{"compound": "La2Cu", "space_group": "P-3m1", "method": "HSE06", "atomic volume [Å³/atom]": 31}
{"compound": "LuPdAs", "space_group": "Pnma", "method": "r2SCAN", "atomic volume [Å³/atom]": 18}
{"compound": "Cr4N", "space_group": "Cmmm", "system": "at 7.5 GPa", "method": "SCAN", "atomic volume [Å³/atom]": 10}
{"compound": "CuGe2P3", "space_group": "Imm2", "method": "PBEsol", "atomic volume [Å³/atom]": 19}
{"compound": "Pt", "space_group": "Cmcm", "method": "PET-OMAD-S (machine-learned potential)", "atomic volume [Å³/atom]": 15, "lab value": "Pt (Fm-3m): volume = 15.08 Å³/atom (diffraction)"}
{"compound": "CdHfZn4", "space_group": "P6/mmm", "method": "r2SCAN", "atomic volume [Å³/atom]": 17}
{"compound": "Au5Cu", "space_group": "Pmmm", "method": "HSE06", "atomic volume [Å³/atom]": 17}
{"compound": "BaSrAuBi", "space_group": "F-43m", "method": "r2SCAN+rVV10", "atomic volume [Å³/atom]": 33}
{"compound": "Fe2Co4NiPtB4", "space_group": "Amm2", "method": "r2SCAN", "atomic volume [Å³/atom]": 9}
{"compound": "Ga4AlSb5", "space_group": "Imm2", "method": "PET-OMAD-S (machine-learned potential)", "atomic volume [Å³/atom]": 29}
{"compound": "Na2MgTiSe4", "space_group": "I-4", "system": "at 1 GPa", "method": "r2SCAN", "atomic volume [Å³/atom]": 28}
{"compound": "ZrNiCuAl", "space_group": "P-3m1", "method": "WC", "atomic volume [Å³/atom]": 15}
{"compound": "MoAlGe", "space_group": "P3_212", "method": "MACE-MPA-0 (machine-learned potential)", "atomic volume [Å³/atom]": 15}
{"compound": "Cd2SeTe", "space_group": "R3m", "method": "r2SCAN+rVV10", "atomic volume [Å³/atom]": 31}
{"compound": "HfMnIrRh", "space_group": "F-43m", "method": "HSE06", "atomic volume [Å³/atom]": 16}
{"compound": "CdAlInS4", "space_group": "I-4", "method": "BLYP", "atomic volume [Å³/atom]": 28}